First-principles data

Crystal, Symmetry, Case, Functional, Remark, Result, experiment
NiPt2W, I4/mmm, -, PBEsol, without LO-TO splitting, highest zone-center phonon 212 cm-1, -
Cu4NaP3, R-3m, -, HSE06, -, computed band gap 0.00 eV, -
GaS (gallium(II) sulfide), R-3m, -, DD-RSH-CAM, -, computed band gap 2.67 eV, "GaS (3-layer polytype, R-3m): band gap = 2.55 eV (film, room-temperature photoluminescence)"
B2AsSb, R3m, "uniaxial strain ∥ [1-100]: +3%, transverse dimensions constant", PET-MAD-S 1.6 (machine-learned potential), -, "energy relative to the unstrained cell 10.15 meV/atom; uniaxial stress, positive in tension 6.864 GPa", -
Al2PAs, P-4m2, +1.2% [001] uniaxial strain, r²SCAN, -, lattice constant a 3.925 Å; lattice constant c 5.640 Å; density 3.054 g/cm³; mean distance to the nearest neighbour 2.403 Å; shortest distance from As to its first shell of neighbours 2.444 Å; longest distance from As to its first shell of neighbours 2.444 Å, -
Hf2CSn MAX phase, -, applied [1-100]–[0001] shear of +6.75%, WC, -, computed band gap 0.00 eV, -
tetragonal WO3, P4/ncc, +1.5% uniaxial strain along [110], HSE06, -, "computed smallest direct gap 1.747 eV; energy relative to the unstrained cell 2.568 meV/atom; uniaxial stress, positive in tension 5.140 GPa", "unstrained WO3 (P21/c): smallest direct gap = 3.5 eV (direct optical gap, photoelectrochemical)"
Cs5ClI4, Immm, -, r²SCAN, -, density 3.602 g/cm³; mean distance to the nearest neighbour 3.755 Å; lattice constant a 5.366 Å; lattice constant b 7.670 Å; lattice constant c 27.05 Å; mean distance from the Cs site to its 6 nearest neighbours 3.823 Å, -
HgMgTe2, Pmn21, -, LDA, without LO-TO splitting, highest zone-center phonon 228 cm-1, -
ZnHgCdMg2S5, Cm, -, PBEsol, without LO-TO splitting, highest zone-center phonon 352 cm-1, -
SnHfSi2O8, I-4m2, -, PBEsol, -, long-wavelength refractive index (mean over directions) 2.006; birefringence (extraordinary less ordinary index) 0.036, -
Mg3SSeTe, Cm, -, r²SCAN, -, volume 27.2 Å³/atom, -
MgPbHg2S4, Cm, -, HISS, -, volume 26.5 Å³/atom, -
Cs2SI2Cl2Br2, Fmmm, -, PBEsol, doubtful, hole mass (harmonic mean over directions) 0.194 m_e, -
YScO3, R3c, -, GW (G0W0@r2SCAN), -, computed smallest direct gap 6.591 eV, -
MoNb5, Cmmm, -, HSE06, -, formation energy -0.05 eV/atom, -